First-principles data

When UB2 (P6/mmm) is measured, the volume is 11.28 Å³/atom (diffraction).
Q: What does PBE+D3 give for AlB2-type UB2?
A: The average volume per atom is 10.7 Å³ per atom.

Measurements on PrAs (Fm-3m) find a volume of 26.96 Å³/atom (diffraction).
Task: estimate the revPBE result for rock-salt PrAs.
Answer: average volume per atom 28.8 Å³ per atom